CaCdSi [P-62m]
functional: r²SCAN+rVV10
V/N: 22 Å3/atom

AgCd2Se4Tl [I-4]
functional: r²SCAN+rVV10
V/N: 29 Å3/atom

O2H4SeBr2 [P1]
functional: r²SCAN+D4
V/N: 18 Å3/atom

Al8Fe4Th [I4/mmm]
functional: r2SCAN
V/N: 15 Å3/atom

NaO6TeV [Ima2]
functional: r2SCAN
V/N: 14 Å3/atom

F3MgNa [Im-3]
functional: r2SCAN
V/N: 11 Å3/atom
experiment: F3MgNa (Pnma): volume = 11.23 Å³/atom (225 K, diffraction)

CuH2MnO4 [Pm]
functional: r²SCAN+rVV10
V/N: 8 Å3/atom

CeCo4P3Pd [Cmcm]
functional: r2SCAN
V/N: 14 Å3/atom